Experiment gives LiCl (Fm-3m) a volume of 17.00 Å³/atom (diffraction). With r2SCAN, we obtain for rock-salt LiCl (space group Fm-3m) a volume per atom of 16.5 Å³ per atom. As measured, MgSe (zinc blende, F-43m) has a band gap of 4.05 eV (300 K). With PBE0@PBE, we obtain for wurtzite magnesium selenide a calculated energy band gap of 4.26 eV.